{"formula": "B5Bi2As2Sb", "sg": "R3m, No. 160", "case": "(0001) biaxial strain, ε = +2%", "xc": "HSE06", "computed Eg^dir [eV]": 0.813}
{"formula": "La2Al2SeS3", "sg": "Cm, No. 8", "xc": "r²SCAN", "mean atomic volume [Å³ per atom]": 23.2}
{"formula": "Mg4YSc3Ir2", "sg": "Amm2", "case": "-1.5% biaxial strain in the (010) plane", "xc": "r²SCAN", "wavenumber of the lowest-lying optical phonon at the Brillouin zone centre (negative if imaginary) [cm⁻¹]": 89.97}
{"formula": "Cs3TeH", "sg": "Pm-3m, No. 221", "xc": "PBEsol", "formation enthalpy [eV atom⁻¹]": -0.70}
{"formula": "MgSnSiO5", "sg": "Cc, No. 9", "xc": "B3LYP", "computed Eg^dir [eV]": 5.408}
{"formula": "Ag4Zn2InGa", "sg": "Cmmm", "case": "+1.5% uniaxial strain along [001], other dimensions held", "xc": "HSE06", "computed bandgap [eV]": 0.00}
{"formula": "TaPtAl", "sg": "F-43m", "case": "-2.4% uniaxial strain along [110]", "xc": "PBEsol", "energy difference ΔE with respect to the unstrained lattice [meV/atom]": 7.509, "uniaxial tensile stress (negative in compression) [GPa]": -5.312}
{"formula": "Lu5TlWO12", "sg": "P1, No. 1", "xc": "r2SCAN+D3(BJ)", "remark": "doubtful: it includes the strain energy of another functional's geometry", "formation enthalpy [eV atom⁻¹]": -3.22}
{"formula": "Be3CdZn2Se6", "sg": "P3m1", "xc": "GW (G₀W₀@HSE06)", "computed bandgap [eV]": 2.81}
{"formula": "N", "sg": "P63/mmc", "xc": "HSE06+D3", "wavenumber of the lowest-lying optical phonon at the Brillouin zone centre (negative if imaginary) [cm⁻¹]": -38.26}
{"formula": "B3P2Sb", "sg": "Imm2, No. 44", "case": "at 6 GPa", "xc": "PET-OMat-S (machine-learned potential)", "average lattice thermal conductivity at 300 K [W/(m·K)]": 164.6, "isotopically pure lattice thermal conductivity κ_pure at 300 K, averaged over x, y and z [W/(m·K)]": 182.8}
{"formula": "CsK2P", "sg": "Fm-3m, No. 225", "xc": "r²SCAN", "remark": "without LO-TO splitting", "top zone-centre optical mode [cm⁻¹]": 127}
{"formula": "Hf2TiN2", "sg": "R-3m, No. 166", "case": "+3.38% shear, axes [0001] and [1-100]", "xc": "r²SCAN", "mean distance to the closest neighbouring atom [angstrom]": 2.186, "shortest Ti–neighbor distance in the first coordination shell [angstrom]": 2.164, "distance from titanium to the furthest atom in its first coordination sphere [angstrom]": 2.203}
{"formula": "ScVO4 (scandium orthovanadate)", "sg": "Cmcm, No. 63", "xc": "r2SCAN+rVV10", "mean atomic volume [Å³ per atom]": 12.8, "experiment": "ScVO4 (I41/amd): volume = 11.79 Å³/atom (296 K, diffraction)"}
{"formula": "HfZrPtSe6", "sg": "P3m1, No. 156", "case": "+1% biaxial strain in (0001), no Poisson relaxation", "xc": "rVV10", "remark": "doubtful: the gap is so narrow that the bands may be crossed or inverted", "computed bandgap [eV]": 0.03}
{"formula": "Hf2CN4", "sg": "P-3m1, No. 164", "xc": "MACE-MPA-0 (machine-learned potential)", "remark": "without LO-TO splitting", "top zone-centre optical mode [cm⁻¹]": 2123}